With DFT (PBEsol), we obtain for hexagonal Sc2InGaO6 (scandium indium gallium oxide) (space group P-6m2) a hole effective mass mh* harmonically averaged over directions of 1.183 m_0.
With Tersoff (force field), we obtain for GeSi3 (space group P3m1) (+2% biaxial strain in the (10-10) plane, other dimensions held) (remark: without LO-TO splitting) a highest optical phonon frequency at Γ of 495 cm^-1. In experiments on Si0.75Ge0.25 (diamond-type random alloy, Fd-3m), the highest zone-centre phonon is 502 cm⁻¹ (film, 300 K, Raman scattering).
With PET-OMat-S (machine-learned potential), we obtain for tetragonal LiLaV2O7 (lithium lanthanum vanadium oxide) (space group I-4m2) a V/N of 12 Å^3/atom.
With rigid-ion Morse (force field), we obtain for tetragonal Ba3Zr2TiO9 (barium zirconium titanium oxide) (space group P4/mmm) (-0.5% uniaxial strain along [110]) an E(ε) − E(0) of 0.272 meV atom⁻¹ and a σ (uniaxial, tension positive) of -1.232 GPa.
With DFT (r2SCAN), we obtain for Hf3N2O3 (space group Cmcm) (+2.25% uniaxial strain along [001]) a longest O–X distance (X = first-shell neighbor) of 2.345 angstrom and an average lateral strain of -0.504 %.
With MACE-MPA-0+D3(BJ) (machine-learned potential), we obtain for monoclinic Sc3In2AlN6 (scandium indium aluminum nitride) (space group C2/m) (-0.8% biaxial strain in the (001) plane) a V/N of 11 Å^3/atom.
Calculations on monoclinic CuZnAsCl (space group Cm) with PBE+D3(BJ) yield a density of 4.908 g/cm^3, an average nearest-neighbour interatomic distance of 2.321 angstrom, a cell length a of 5.811 angstrom, a lattice parameter b of 4.078 angstrom, a lattice constant c of 6.833 angstrom and a conventional unit cell angle β of 90.19 degrees.
Calculations on tetragonal Ge3SnTi2O9 (space group P4/mmm) with DFT (PBE) yield a density of 5.207 g/cm^3, an average nearest-neighbour interatomic distance of 2.097 angstrom, a cell length a of 3.951 angstrom, a lattice constant c of 11.77 angstrom and a mean Ge-site bond distance (CN = 12) of 2.789 angstrom.
With DFT (PBEsol), we obtain for tetragonal BaPbSn2O6 (barium lead tin oxide) (space group P4/mmm) (+1% uniaxial strain along [001]) a conduction-band effective mass of 0.22 m_0.
With DFT (PBE), we obtain for orthorhombic ZrTa2VN4 (zirconium tantalum vanadium nitride) (space group Cmmm) (at 3 GPa) (remark: doubtful) a largest atomic spin magnetic moment of 0.426 Bohr magnetons.
With DFT (PBE), we obtain for Hf3Ni2Si3 (space group Cmcm) (-1% biaxial strain in the (001) plane) a longest Si–X distance (X = first-shell neighbor) of 2.862 angstrom and a relative change in the (001) interplanar spacing of 0.710 %.
Calculations on monoclinic In4P2AsSb (space group Cm) with PET-MAD-S 1.6 (machine-learned potential) yield a frequency of the lowest Γ-point optical mode (negative values denote imaginary frequencies) of 43.05 cm^-1.
Calculations on SnSi11 (space group Cm) (at 6 GPa) with DFT (PBE) yield a calculated band gap Eg of 0.0 eV.
Calculations on Co3Pd (space group Pmm2) with DFT (LDA) yield a formation energy per atom of 0.1 eV atom⁻¹.
Calculations on orthorhombic CoNi3Si8 (cobalt nickel silicide) (space group Pmmm) with GFN1-xTB (tight binding) yield a V/N of 15 Å^3/atom.
With PET-OMAD-S (machine-learned potential), we obtain for Ta2SiGe (space group Pmm2) (+1.5% uniaxial strain along [010]) a V/N of 16 Å^3/atom.